Computed values

formula & space group & functional & result & measured \\
\hline
PdGa5 & I4/mcm & r2SCAN+rVV10 & volume 16.9 Å³ per atom & volume = 17.33 Å³/atom (diffraction) \\
tetragonal Mg$_2$Hg$_2$In & I4mm, no. 107 & PBE & formation energy -0.15 eV per atom & - \\